Simulation summary

Q: What does PBEsol give for intermetallic AuCu5AgIn2 [Cm]?
A: The longitudinal sound speed in the polycrystalline material is 4.033 km/s, the transverse acoustic velocity vT in polycrystalline form is 1.724 km/s and the θD from elastic constants is 237.1 K.

Q: What does r2SCAN give for CaGeO3 perovskite [Pnma]?
A: The calculated smallest valence-to-conduction band gap at the same k-point is 2.991 eV.

Task: estimate the SCAN+rVV10 result for bismuth replacing germanium in BeNa2GeSe4 [I-4] (1 in every 4 substituted).
Answer: total spin moment ms of the cell 1 μB and largest on-site spin moment 0.144 μB

Q: What does LDA give for platinum replacing aluminum (site 4 of 5) in titanium trialuminide (TiAl3) [I4/mmm] (8.33% Pt substitution)?
A: The density of states within about 0.4 eV of the Fermi energy is 0.529 states/eV per atom.

Q: What does PBEsol give for intermetallic MgZrRhGa [F-43m]?
A: The density of states within about 0.4 eV of the Fermi energy is 0.433 states/eV per atom.

Q: What does PBEsol give for the ordered GaP0.75Sb0.25(100) surface [I-42m] (thickness t = 8.4 Å) (remark: doubtful: the cells may differ in a second way, such as a distortion that only some of them made, so their differences needn't come from the stated change)?
A: The WF is 4.7 eV.

Task: estimate the PBEsol result for intermetallic SmAuBi2 [P4/nmm].
Answer: magnetic moment 1.4 Bohr magnetons per atom

Task: estimate the PBEsol+D3(BJ) result for germanium replacing aluminum in intermetallic AuAl [P-6m2] (1 in every 12 substituted) (remark: doubtful: it includes the strain energy of another functional's geometry).
Answer: ΔE_sub 0.9 eV

Q: What does HSE06 give for the (100) surface of Pd7CuP2 [I4/mmm] (5.8 Å film) (remark: doubtful: it includes the strain energy of another functional's geometry)?
A: The surface energy γ is 1.1 J/m².

Q: What does PBEsol give for Zr6MoAg [C2/m] (remark: doubtful: it relaxed to a cell whose proportions differ from the given one's by over 8%)?
A: The softest optical mode frequency at q = 0 (negative if unstable) is 101.5 cm-1.

Q: What does HSE06 give for the intermetallic BaCaSn(001) surface [Pnma] (thickness t = 14.3 Å)?
A: The average nearest-neighbor distance is 3.313 Å, the separation of the film's two opposite outermost atomic planes is 13.25 Å and the shortest interatomic distance d_min is 3.166 Å.

Q: What does PBEsol give for the rubidium cobalt fluoride Rb2CoF6 [Fm-3m] (remark: doubtful)?
A: The formation energy per atom is -2.3 eV atom⁻¹.

Task: estimate the MACE-MPA-0 (machine-learned potential) result for intermetallic Y2Rh3Cu [R-3m].
Answer: C44 32.23 GPa and VRH Poisson's ratio 0.355

Task: estimate the r2SCAN result for the intermetallic ZrPdAg(11-20) surface [P63/mmc] (thickness t = 7.1 Å).
Answer: surface energy γ 1.5 J/m²

Task: estimate the LDA result for a neutral tellurium interstitial in ordered Hg0.5Zn0.5Te [C222] (24-site supercell, all Δμ = 0 relative to the elemental phases) (remark: doubtful: it includes the strain energy of another functional's geometry).
Answer: defect formation energy 1.9 eV

Task: estimate the LDA result for iron replacing vanadium (8-fold site) in intermetallic V3Ag2 [I4/mmm] (1 in every 15 substituted).
Answer: density of states within about 0.4 eV of the Fermi energy 1.025 states/eV per atom

Task: estimate the PBEsol result for the (100) surface of Zn2CdTe3 [Cmc21] (6.6 Å film).
Answer: EA 3.5 eV

Q: What does r2SCAN give for LiNbO3-type MgTiO3 [R3c] (remark: doubtful)?
A: The conduction-band effective mass is 1.87 m_e.

Task: estimate the r2SCAN+rVV10 result for the neutral niobium vacancy in niobium nickel silicide NbNiSi [Imma] (36-site supercell, all Δμ = 0 relative to the elemental phases).
Answer: defect formation energy 3.2 eV

Task: estimate the r2SCAN+rVV10 result for Co3Cu4 [I4mm].
Answer: density of states within about 0.2 eV of the Fermi energy 0.585 states/eV per atom, spin polarization ratio near the Fermi energy -55.21 % and largest on-site spin moment 1.961 μB

Q: What does r2SCAN+SOC give for the (001) surface of Y2CuTe [Cmcm] (8.7 Å film) (remark: doubtful: it includes the strain energy of another functional's geometry)?
A: The surface energy γ is 1.0 J/m².

Task: estimate the r2SCAN+SOC result for a (010) slab of gold indium antimonide Au3In4Sb2 [Immm] (thickness t = 4.7 Å).
Answer: WF 4.5 eV

Q: What does r2SCAN+rVV10 give for bromine replacing oxygen (site 1 of 3) in silica (SiO2) [C2/c] (8.33% Br substitution)?
A: The calculated widest DOS gap near the Fermi level EF is 2.617 eV and the calculated E_gap (HOMO-LUMO) is 1.790 eV.
In experiments on undoped SiO2 (phase not stated), the band gap is 9.0 eV (indirect).

Q: What does PBEsol give for the intermetallic CoCuAl2(110) surface [Fm-3m] (thickness t = 6.1 Å)?
A: The density of states within about 0.2 eV of the Fermi energy is 0.586 states/eV per atom.

Task: estimate the vdW-DF2 result for the neutral copper vacancy in copper nickel tin antimonide CuNi3Sn2Sb [Cm] (35-site supercell, all Δμ = 0 relative to the elemental phases) (remark: doubtful: it includes the strain energy of another functional's geometry).
Answer: defect formation energy -0.1 eV

Task: estimate the PBEsol result for the intermetallic PdAuAl4(101) surface [P4/mmm] (thickness t = 6.9 Å).
Answer: density of states within about 0.2 eV of the Fermi energy 0.576 states/eV per atom

Task: estimate the OFR2 result for oxygen replacing boron in cobalt aluminum boride Co20Al3B6 [Fm-3m] (1 in every 6 substituted).
Answer: density of states within about 0.4 eV of the Fermi energy 0.954 states/eV per atom, spin polarization ratio near the Fermi energy -46.26 %, total spin moment ms of the cell 20.92 μB and largest on-site spin moment 1.511 μB

Q: What does r2SCAN give for the indium gallium aluminum arsenide InGaAl3As5 [Cm]?
A: The calculated widest DOS gap near the Fermi level EF is 1.616 eV and the calculated E_gap (HOMO-LUMO) is 1.616 eV.

Task: estimate the SCAN+rVV10 result for ordered Mg0.5Cd0.5Te [Pmc21].
Answer: calculated widest DOS gap near the Fermi level EF 1.854 eV and calculated E_gap (HOMO-LUMO) 1.854 eV

Task: estimate the HSE06+D3 result for the tantalum selenide Ta2Se5 [Pmmn].
Answer: crystallographic density Dx 5.397 g/cm^3, average nearest-neighbor distance 2.372 Å, lattice constant a 4.731 Å, lattice constant b 15.14 Å, c 6.499 Å and Ta–neighbour distance averaged over the 5 closest atoms 2.503 Å

Task: estimate the HISS result for the ordered Mg0.5Zn0.5O(100) surface [P-4m2] (thickness t = 11.3 Å) (remark: doubtful: it includes the strain energy of another functional's geometry).
Answer: surface energy γ 1.3 J/m²

Q: What does HSE06 give for monoclinic Gd2O3 [C2/m]?
A: The calculated widest DOS gap near the Fermi level EF is 5.099 eV, the calculated E_gap (HOMO-LUMO) is 5.099 eV and the largest on-site spin moment is 6.857 μB.
Experiment gives it an optical gap of 5.1 eV (roughly, at an unstated temperature, by electron energy-loss spectroscopy, on a thinned polycrystal).